## Cu3Au-type Pt₃Ti, +1% biaxial strain in the (110) plane
LDA results
remark: doubtful: the k-mesh, or the interpolation on it, may be too coarse
density of states within about 0.2 eV of the Fermi energy: 0.368 states/eV per atom

## WVN₂ (P6̄m2, No. 187)
PBEsol results
density of states within about 0.4 eV of the Fermi energy: 0.348 states/eV per atom

## SnZrBa₂O₆ (P4/mmm, No. 123), +2.4% biaxial strain in the (001) plane, other dimensions held
LDA results
mh* (harmonic average over directions): 1.341 m₀
strain-induced change in total energy: 19.13 meV per atom
avg. in-plane stress (+ = tension): 8.526 GPa

## AlInN₂ (P3m1, No. 156), +1.5% uniaxial strain along [0001]
PBEsol+D3(BJ) results
theoretical bandgap: 0.8 eV
lab value: Al0.5In0.5N (alloy, wurtzite, P63mc): optical gap 2.56 eV (film, sputtered on sapphire, degenerate n-type 10^20-10^21 cm-3, Burstein-Moss shifted)

## cubic strontium fluoride (Fm3̄m, No. 225), -0.75% biaxial strain in the (001) plane
LDA results
cell volume per atom: 15 Å³ per atom
lab value: unstrained SrF2 (Fm-3m): volume 15.54 Å³/atom (diffraction)

## AlCu (R-3m), +2.4% uniaxial strain along [0001]
PET-OMat-S (machine-learned potential) results
cell volume per atom: 14 Å³ per atom
lab value: unstrained AlCu (C2/m): volume 14.03 Å³/atom (diffraction)

## Al₂Ni (Immm, No. 71), -2.4% biaxial strain in the (001) plane
PBE results
density of states within about 0.2 eV of the Fermi energy: 0.280 states/eV per atom
mean magnitude of the group velocity on the Fermi surface: 7.493 10⁵ m/s
strain-induced change in total energy: 5.719 meV per atom
avg. in-plane stress (+ = tension): -2.587 GPa

## Bi2TiAlO6 (P4/mmm)
r2SCAN results
length of lattice vector a: 3.865 Å
c-axis lattice parameter: 7.703 Å
ρ: 8.497 g/cm^3
average distance from each atom to its closest neighbor: 2.056 Å
distance from aluminum to the closest atom in its first coordination shell: 1.870 Å
largest Al–ligand distance in the first coordination shell: 1.932 Å

## ZrSi₃C₄ (P3m1, No. 156)
LDA results
mh* (harmonic average over directions): 0.198 m₀

## Ge₃Si (P4̄m2, No. 115)
PBEsol results
theoretical bandgap: 0.4 eV

## CuBiSeO (P4/nmm, No. 129), -3% biaxial strain in the (110) plane, other dimensions held
HSE06 results
theoretical lowest direct bandgap: 1.702 eV

## CrMoS₄ (P6̄m2, No. 187), +2.4% biaxial strain in the (0001) plane, other dimensions held
PBE+D3(BJ) results
lowest optical phonon frequency at Γ (imaginary shown as negative): 33.61 cm-1